At the HSE03 level, a (001) slab of MgV5Ru6 intermetallic (around 13 Å thick, {110} surface in the parent cubic setting) shows a calculated band gap of 0.00 eV.
According to HSEsol, CdGa2HfO6 (cadmium gallium hafnium oxide) in P-3m1 has a calculated band gap of 2.64 eV.
At the HSE06 level, AlIn2N2P in Imm2 shows a calculated band gap of 0.77 eV.
According to r2SCAN, the (10-10) surface of LuCuIn intermetallic in P-62m (18.9 Å slab) has a calculated band gap of 0.00 eV.
According to r2SCAN, the (11-20) surface of Hf2InC (hafnium indium carbide) in R3m (8.2 Å slab) has a calculated band gap of 0.00 eV. When bulk Hf2InC (211 MAX phase, P63/mmc) is measured, the band gap is 0 eV (a metal, no gap).
At the HSE06 level, NaCl-type scandium arsenide(001) surface (16.2 Å slab) shows a calculated band gap of 0.00 eV. When bulk ScAs (Fm-3m) is measured, the band gap is 0 eV (metallic, no gap).
According to HISS, the (001) surface of Fe2Pt2Pd5 intermetallic in C2/m (7.8 Å slab) has a calculated band gap of 0.00 eV.
At the HSE06 level, the (100) surface of GdPt2Ge2 (gadolinium platinum germanide) in P4/nmm (4.3 Å slab) shows a calculated band gap of 0.00 eV.
At the HSE12 level, YCo2BGe(100) surface in I4mm (3.7 Å slab) shows a calculated band gap of 0.00 eV.
According to PBEsol, HfPd4Au4 intermetallic in I4/mmm has a calculated band gap of 0.00 eV.
According to HSE12s+SOC, the (001) surface of PtNiZn3 intermetallic in C2/c (4.3 Å slab) has a calculated band gap of 0.00 eV.
At the HSE06 level, the (110) surface of CuInSn in F-43m (4.5 Å film) shows a calculated band gap of 0.00 eV.
At the TASK level, Sr2LiAg3Al2Se8 in P2 shows a calculated band gap of 0.00 eV.
At the HSE06 level, Zr2Co3Al intermetallic in P63/mmc shows a calculated band gap of 0.00 eV.
According to PBEsol, Zn5S3Se2(100) surface in Imm2 (7.7 Å slab) has a calculated band gap of 2.23 eV.
At the PBEsol level, the (001) surface of ScFeGe in I4/mmm (12.5 Å film) shows a calculated band gap of 0.00 eV.